DFT results

## Ac4Cd4As3PO4 (I4mm)
SevenNet-0 (machine-learned potential) results
atomic volume: 22.2 Å³/atom

## HfTiCu2Si4 (No. 99)
PET-OMAD-S (machine-learned potential) results
atomic volume: 14.1 Å³/atom

## LuPb2 (No. 139)
r2SCAN+rVV10+SOC results
atomic volume: 27.2 Å³/atom
experiment: volume 30.03 Å³/atom (diffraction)

## triclinic copper(II) tungstate
PBEsol results
remark: not the ground state
atomic volume: 11.1 Å³/atom
experiment: volume 11.10 Å³/atom (diffraction)

## Ca3MgLa2Pt4 (No. 21)
SevenNet-l3i5 (machine-learned potential) results
atomic volume: 24.9 Å³/atom

## Co4AlSi3Ge4 (I-42m)
r2SCAN results
atomic volume: 13.7 Å³/atom

## LaOBr (P4/nmm)
PBEsol results
atomic volume: 20.7 Å³/atom
experiment: volume 21.31 Å³/atom (diffraction)

## Ba8ZnHg3O12 (No. 1)
HSE06 results
atomic volume: 19.1 Å³/atom

## V2Fe3S4 (Cm)
PBEsol results
atomic volume: 12.9 Å³/atom

## Mg4Rh8Al3Si (Pm-3m)
r2SCAN results
atomic volume: 13.6 Å³/atom

## Nb4V2C3 (No. 157)
PBEsol results
atomic volume: 12.8 Å³/atom

## La2ZnIrO6 (P21/c)
r2SCAN results
atomic volume: 12.6 Å³/atom

## Na3CrSiCO7 (P21/m)
r2SCAN results
atomic volume: 11.4 Å³/atom

## La2ZrTiSi2 (No. 115)
r2SCAN results
atomic volume: 23.9 Å³/atom

## Zr2HfMoC4 (P2/m)
PBEsol results
atomic volume: 11.8 Å³/atom

## MgCdZnTe3 (No. 44)
PET-OMat-S (machine-learned potential) results
atomic volume: 33.4 Å³/atom

## cubic zirconium trialuminide
r2SCAN results
atomic volume: 17.0 Å³/atom
experiment: ZrAl3 (I4/mmm): volume 17.34 Å³/atom (diffraction)

## Sn2Ni4SeS5 (No. 8)
SevenNet-l3i5 (machine-learned potential) results
remark: doubtful: it relaxed to a cell whose proportions differ from the given one's by over 8%
atomic volume: 18.9 Å³/atom

## InAl2P2Sb (No. 119)
mBEEF results
atomic volume: 24.9 Å³/atom

## K4Pt2Te3Se (No. 8)
PBEsol results
atomic volume: 30.5 Å³/atom

## TaNbVW (F-43m)
PET-OMat-S (machine-learned potential) results
atomic volume: 16.6 Å³/atom

## V4W (No. 166)
r2SCAN results
atomic volume: 13.8 Å³/atom

## Ba2Sr2Ir2O9 (No. 164)
PBEsol results
atomic volume: 15.5 Å³/atom

## HfZr3Fe4Cu2 (No. 1)
r2SCAN results
atomic volume: 15.3 Å³/atom

## Co6LiZnGa4 (No. 139)
HSE06 results
atomic volume: 11.3 Å³/atom

## Sn2PtSe6 (No. 148)
rev-vdW-DF2 results
atomic volume: 24.8 Å³/atom

## V8Ga4BC3 (R3m)
PBEsol results
atomic volume: 11.8 Å³/atom

## NbVRu2 (No. 123)
r2SCAN results
atomic volume: 14.6 Å³/atom

## Mg5Bi (No. 155)
r2SCAN results
atomic volume: 23.9 Å³/atom

## Ta2WMn (No. 51)
MACE-MPA-0 (machine-learned potential) results
atomic volume: 15.9 Å³/atom

## ZrSnS3Se (Cm)
rVV10 results
atomic volume: 24.5 Å³/atom

## GaAl7Sb4As4 (No. 25)
PBEsol results
atomic volume: 26.0 Å³/atom